DFT results

* W2Nb5 (space group R-3m): PBEsol DOS within ~0.2 eV of E_F 0.981 states/eV per atom, G_VRH 49.18 GPa, VRH-averaged elastic modulus E 137.2 GPa, elastic constant C11 274.1 GPa, elastic constant C12 185.5 GPa, elastic constant C13 185.0 GPa
* Ga2CuPt4La (space group C2/m), (001) plane strained biaxially by +1.5%, remaining dimensions unchanged: BLYP DOS within ~0.2 eV of E_F 0.420 states/eV per atom
* Ni3PtFe3Mn (space group Imm2), under biaxial strain of -0.5% in the (001) plane: vdW-DF2 DOS within ~0.2 eV of E_F 1.048 states/eV per atom, spin polarization near E_F -7.38 %, maximum spin magnetic moment on a single atom 2.842 Bohr magnetons
* TiZrHf6As2 (space group P4/mmm): r2SCAN DOS within ~0.2 eV of E_F 0.801 states/eV per atom
* Pd3Co5 (space group R3m), ISPIN = 1: PBEsol DOS within ~0.2 eV of E_F 2.548 states/eV per atom, ΔE vs. the FM-initialized calculation 288.3 meV per Co atom
* hcp Hf (space group P63/mmc): PBEsol DOS within ~0.2 eV of E_F 0.809 states/eV per atom, mean carrier speed at the Fermi energy 3.926 10⁵ m/s, ΔE (vs. R-3m phase) -34.85 meV/atom
* AgCu2TiSe4 (space group I-42m): r2SCAN DOS within ~0.2 eV of E_F 0.796 states/eV per atom
* Eu (space group P63/mmc): HSE06 DOS within ~0.2 eV of E_F 1.081 states/eV per atom, spin polarization near E_F 36.96 %, G_VRH 5.69 GPa, VRH-averaged elastic modulus E 14.60 GPa, elastic constant C11 20.89 GPa, elastic constant C12 12.75 GPa; vs expt.: Eu (Im-3m): shear modulus = 7.9 GPa, Young's modulus = 18.2 GPa (CRC handbook value)
* Pd2Pt5Nb (space group I4/mmm): PBEsol DOS within ~0.2 eV of E_F 0.948 states/eV per atom
* Nb7Ru (space group Im-3m): r2SCAN+SOC DOS within ~0.2 eV of E_F 1.087 states/eV per atom
* In2Fe6N (space group P4/mmm): HLE17 DOS within ~0.2 eV of E_F 0.646 states/eV per atom, spin polarization near E_F -64.79 %, maximum spin magnetic moment on a single atom 2.672 Bohr magnetons
* Al3CuCo2 (space group P4/mmm), (100) plane strained biaxially by +1.5%, remaining dimensions unchanged: HSE06 DOS within ~0.2 eV of E_F 0.261 states/eV per atom, E(ε) − E(0) 5.769 meV/atom, average in-plane stress (tensile positive) 5.213 GPa
* CdCo3Ca2 (space group R-3m), up-up-down spin configuration: HSE06 DOS within ~0.2 eV of E_F 0.443 states/eV per atom, spin polarization near E_F -19.91 %, maximum spin magnetic moment on a single atom 1.974 Bohr magnetons
* Mn (space group P63/mmc), at p = 10 GPa: optB88-vdW DOS within ~0.2 eV of E_F 1.296 states/eV per atom
* Pt3PdCo4 (space group Cm): MS-B86bl DOS within ~0.2 eV of E_F 0.700 states/eV per atom, spin polarization near E_F -62.38 %, maximum spin magnetic moment on a single atom 2.108 Bohr magnetons
* Ni5FeV2 (space group Cmmm), cell parameters taken from V2FePt5: PBEsol (remark: doubtful) DOS within ~0.2 eV of E_F 1.161 states/eV per atom, spin polarization near E_F -55.20 %, maximum spin magnetic moment on a single atom 2.715 Bohr magnetons
* FeMn5 (space group Cm): HSE06 DOS within ~0.2 eV of E_F 0.501 states/eV per atom
* ZnCd2Sc (space group Fm-3m), cell parameters taken from ScAu2Zn: PBEsol DOS within ~0.2 eV of E_F 0.321 states/eV per atom, mean carrier speed at the Fermi energy 7.527 10⁵ m/s, G_VRH 40.05 GPa, VRH-averaged elastic modulus E 108.4 GPa, elastic constant C11 145.1 GPa, elastic constant C12 112.7 GPa
* Ti3S2Te4 (space group P3m1): HSE06+D3(BJ) DOS within ~0.2 eV of E_F 0.206 states/eV per atom
* Ti4Si2CN (space group P-3m1): PBEsol DOS within ~0.2 eV of E_F 0.390 states/eV per atom, G_VRH 124.6 GPa, VRH-averaged elastic modulus E 305.6 GPa, elastic constant C11 313.4 GPa, elastic constant C12 103.3 GPa, elastic constant C13 124.2 GPa
* ReNb2S4Se2 (space group P3m1): r2SCAN+D3(BJ) DOS within ~0.2 eV of E_F 0.770 states/eV per atom, maximum spin magnetic moment on a single atom 0.624 Bohr magnetons
* SrLi4Ge3 (space group P4/mmm): HSE12s+SOC DOS within ~0.2 eV of E_F 0.393 states/eV per atom
* Nb2C (space group P-3m1), under +2.4% shear between [1-100] and [11-20]: PBEsol DOS within ~0.2 eV of E_F 0.487 states/eV per atom, mean carrier speed at the Fermi energy 2.918 10⁵ m/s, E(ε) − E(0) 3.341 meV/atom, τ_shear 3.262 GPa
* PdSe2 (space group C2/c): optPBE-vdW DOS within ~0.2 eV of E_F 0.195 states/eV per atom, G_VRH 25.83 GPa, VRH-averaged elastic modulus E 65.83 GPa, total energy relative to the octahedrally coordinated 1T polytype -0.61 meV/atom, Hill-averaged Poisson ratio 0.274, polycrystalline longitudinal sound velocity 3.488 km/s